Crystal & Case & measured & Theory & Valence band maximum below the vacuum level [eV] \\
\hline
alpha-GeSe & nanosheet, 2 layers & GeSe (orthorhombic layered, Pnma): ionisation energy 5.48 eV (XPS) & HSE06@PBE & 4.81 \\